{"formula": "4H-zinc monosulfide", "case": "+1.5% biaxial strain in the (0001) plane", "xc": "DFT-PBE", "atomic volume [Å³ per atom]": 20.9, "observed": "unstrained ZnS (4-layer polytype, P63mc): volume = 19.81 Å³/atom (diffraction)"}